First-principles data

compound  space group  system  theory  result  experiment
zinc tungsten oxide (ZnWO$_{4}$)  No. 13  -  DFT-PBEsol  volume 11.0 Å³ per atom  volume 11.03 Å³/atom (diffraction)
AgAl$_{2}$CuS$_{4}$  No. 121  ε$_{biax}$ = +0.5% in the (001) plane  vdW-DF  calculated smallest direct gap 1.728 eV  -
Al$_{2}$GeIn$_{2}$MgTe$_{8}$  No. 8  -  DFT-PBEsol  volume 30.3 Å³ per atom  -
ordered Cu$_{2}$Al$_{0.5}$Ga$_{0.5}$  No. 47  -  DFT-PBEsol  bulk modulus 143 GPa  -